Simulation summary

AlB₂ in P6/mmm, #191 by r2SCAN+rVV10 → volume 8 Å³ per atom
Y₂₇AlB₅₃ in P-6m2, #187, spin polarisation off by DFT (r2SCAN) → volume 12 Å³ per atom
Zn₂Ga₂O₅ in R3m, #160 by DFT (r2SCAN) → volume 11 Å³ per atom
ZrS in P4/nmm, #129 by DFT (r2SCAN) → volume 18 Å³ per atom; vs expt.: volume = 19.88 Å³/atom (diffraction)
Cd₂Ge₂AsP₃ in C2, #5 by hybrid DFT (HSE06) → volume 23 Å³ per atom
Ba₃MgTl in Cmcm, #63 by r2SCAN+rVV10 → volume 44 Å³ per atom
Ga3AsTeSe2 in Cm by r2SCAN+rVV10 → volume 25 Å³ per atom
Mn₃Ga₂Al₂ in C2/m, #12 by DFT (r2SCAN) → volume 14 Å³ per atom
cubic Li₃Sb by DFT (r2SCAN) → volume 18 Å³ per atom; vs expt.: volume = 17.75 Å³/atom (diffraction)
AgSbTe in Pnma by r2SCAN+rVV10 → volume 33 Å³ per atom
ZrVSi in I4/mmm, #139 by DFT (r2SCAN) → volume 16 Å³ per atom; vs expt.: ZrVSi (P4/nmm): volume = 16.41 Å³/atom (diffraction)
Sc4GaS2 in Cmcm by DFT (r2SCAN) → volume 20 Å³ per atom
Y2RuAg in P4/mmm by DFT (r2SCAN) → volume 22 Å³ per atom
HfTeSe in P3m1, #156 by r2SCAN+rVV10 → volume 28 Å³ per atom
LiInS2 in Pna21 by DFT (r2SCAN) → volume 23 Å³ per atom; vs expt.: volume = 22.43 Å³/atom (diffraction)
Mg₂SnO₄ in Imma, #74 by r2SCAN+rVV10 → volume 11 Å³ per atom
PrAu₉Zn₃ in C2/m, #12 by DFT (r2SCAN) → volume 18 Å³ per atom
Bi₃TeSe₃ in P2₁/m, #11 by r2SCAN+rVV10 → volume 32 Å³ per atom
ZnAlON in Pca2₁, #29 by DFT (r2SCAN) → volume 11 Å³ per atom
Ag2InGaTe2Se2 in C2 by r2SCAN+rVV10 → volume 29 Å³ per atom
Ca₂Ni₇P₄ in Pmn2₁, #31 by DFT (r2SCAN) → volume 13 Å³ per atom; vs expt.: volume = 13.61 Å³/atom (diffraction)
Cu₂HgSiTe₂Se₂ in P1, #1 by DFT (r2SCAN) → volume 25 Å³ per atom
Ag16Zn8SnSi7O32 in P1 by DFT (r2SCAN) → volume 13 Å³ per atom
LaSiBr in P-3m1 by r2SCAN+D4 → volume 28 Å³ per atom